DFT-PBEsol gives BaSrHfSnO6 in P42/mmc, No. 131 (-4.5% biaxial strain parallel to (001)) a lattice constant a of 5.542 Å, a lattice constant c of 8.482 Å, a density of 7.879 g/cm³, a mean distance to the nearest neighbour of 2.152 Å, a shortest distance from Hf to its first shell of neighbours of 1.965 Å and a longest distance from Hf to its first shell of neighbours of 2.121 Å.

DFT-PBEsol gives Hf3Cr2Al3 in P63/mcm, No. 193 a volume of 16.4 Å³/atom.

As measured, BaTiO3 (P4mm) at ambient pressure has a volume of 12.85 Å³/atom (diffraction). PBEsol+U predicts that tetragonal perovskite barium titanate (pressure: 2 GPa) (remark: doubtful) has a volume of 12.7 Å³/atom.

r²SCAN+D4 predicts that ordered Mg0.5Cd0.5O in P3m1, No. 156 has a calculated smallest direct gap of 1.256 eV.

DFT-PBEsol gives CaCd2P2 in P-3m1 (+1.6% uniaxial strain along [11-20], other dimensions held) (remark: without LO-TO splitting) a top optical phonon of 251 cm-1.

PET-OMat-S (machine-learned potential) predicts that Mg3Cd2Zn3S8 in Cmm2, No. 35 has a bulk modulus of 59 GPa.

DFT-r2SCAN predicts that Mg3ZnCd2S3Se3 in Cm, No. 8 (uniaxial strain ∥ [010]: +1.5%) has a mean electron mass of 0.19 m_e.

DFT-PBEsol predicts that Ge2SiN4 in I-42d, No. 122 (+2% biaxial strain parallel to (001)) has a lattice constant a of 6.870 Å, a lattice constant c of 6.473 Å, a density of 4.988 g/cm³, a mean distance to the nearest neighbour of 1.781 Å, a shortest distance from Ge to its first shell of neighbours of 1.859 Å and a longest distance from Ge to its first shell of neighbours of 1.867 Å.

PET-MAD-S 1.6 (machine-learned potential) gives GaBPSb in P3m1, No. 156 (-1.6% biaxial strain parallel to (10-10)) a volume of 18.7 Å³/atom.

In experiments on unstrained Sr2TiO4 (I4/mmm), the highest zone-centre phonon is 578 cm⁻¹ (powder, Raman). DFT-PBEsol predicts that Ruddlesden-Popper strontium orthotitanate in I4/mmm, No. 139 (+1.5% biaxial strain in (100), no Poisson relaxation) (remark: without LO-TO splitting) has a top optical phonon of 535 cm-1.

PET-OMAD-S (machine-learned potential) gives Pb4CdSe3Te2 in Cm, No. 8 a bulk modulus of 49 GPa.

PW91 gives NiAl2 in Immm, No. 71 ([010], [001] shear strain component = +3.6%) a density of states within about 0.2 eV of the Fermi level of 0.272 states/eV per atom and a mean Fermi velocity of 7.628 10⁵ m/s.

rVV10 predicts that PbSi2CGe2 in P3m1 (+0.8% biaxial strain in the (0001) plane) has a density of states within about 0.2 eV of the Fermi level of 0.254 states/eV per atom, an energy relative to the unstrained cell of 1.110 meV/atom and a mean in-plane stress, positive in tension of 1.290 GPa.

In the lab, Ga1.5Al0.5O3 (alloy, monoclinic beta, C2/m) shows a band gap of 5.15 eV (film, XPS energy loss onset). PBE0@PBE predicts that ordered Ga1.5Al0.5O3 in R3, No. 146 (+2% biaxial strain parallel to (0001)) has a calculated smallest direct gap of 5.015 eV.

GFN1-xTB (tight binding) predicts that ordered WS1.25Se0.75 in Pm, No. 6 (Pm atomic arrangement with 46% mixed pairs) has a calculated smallest direct gap of 1.744 eV.

DFT-PBEsol predicts that NaN3 in C2/m (at 4.5 GPa) has a volume of 12.1 Å³/atom.

DFT-PBEsol gives Mn2Fe2Co10NiPd in I4/mmm, No. 139 (+2% biaxial strain in (001), no Poisson relaxation) a density of states within about 0.4 eV of the Fermi level of 1.373 states/eV per atom, a spin polarisation near the Fermi level of -11.41 %, a largest spin moment on one atom of 2.731 μB and a mean in-plane stress, positive in tension of 8.411 GPa.

PBE+D3(BJ) gives Al4Te2SeS in P3m1, No. 156 (+0.8% biaxial strain parallel to (0001)) (remark: without LO-TO splitting) a top optical phonon of 453 cm-1.

Experimentally, unstrained SiC (F-43m) has a volume of 10.35 Å³/atom (diffraction). DFT-PBE gives β-silicon carbide (-1% biaxial strain parallel to (001)) a volume of 10.3 Å³/atom.

DFT (LDA) predicts that stannite-type Cu2ZnGeTe4 (+2.4% biaxial strain parallel to (001)) has a calculated band gap of 0.00 eV.

DFT (LDA) gives ordered Ga0.125Al0.875 in R-3m, No. 166 a density of states at the Fermi level of 0.426 states/eV per atom.

DFT-PBE predicts that PbCd2SSe2 in P-3m1, No. 164 (+1.2% biaxial strain parallel to (0001)) has a lowest optical phonon at the zone centre (negative if imaginary) of -32.07 cm⁻¹.

DFT-r2SCAN gives TiGa3 in Pm-3m, No. 221 a density of states within about 0.2 eV of the Fermi level of 0.516 states/eV per atom.

As measured, TaTe4 (P4/mcc) has a band gap of 0 eV (metallic, no gap). vdW-DF-cx gives TaTe4 in P4/mcc a calculated band gap of 0.00 eV.

DFT-PBEsol predicts that chalcopyrite magnesium silicon phosphide (uniaxial strain ∥ [001]: +1.6%) has a hole mass (harmonic mean over directions) of 0.338 m_e, an energy relative to the unstrained cell of 0.510 meV/atom and a uniaxial stress, positive in tension of 0.524 GPa.

SCAN gives Ca2RuSnO6 in P4/mmm (on the lattice of Pb2RuSnO6) (remark: doubtful: a missing or small moment may come from starting with too little spin, or none) a net moment of 0.00 μB/atom.

DFT-PBEsol predicts that NbMoN2 in P3m1 (+0.75% shear strain between [1-100] and [0001]) has a density of states within about 0.2 eV of the Fermi level of 0.321 states/eV per atom.

rev-vdW-DF2 predicts that HfZr2VS8 in P3m1, No. 156 has an energy of formation of -1.49 eV/atom.

DFT-r2SCAN predicts that AuZr2 in I4/mmm, No. 139 has a density of states within about 0.2 eV of the Fermi level of 0.443 states/eV per atom and a mean Fermi velocity of 4.532 10⁵ m/s.

DFT-PBE predicts that GeSc2SeTe3 in Imm2, No. 44 has a hole mass (harmonic mean over directions) of 0.402 m_e.

rev-vdW-DF2 gives ordered MoS0.25Se1.75 in Pm, No. 6 (uniaxial strain ∥ [100]: +2.4%) a volume of 21.0 Å³/atom.

DFT-PBEsol predicts that a sheet of NbMoTe4 has a density of states within about 0.2 eV of the Fermi level of 0.749 states/eV per atom.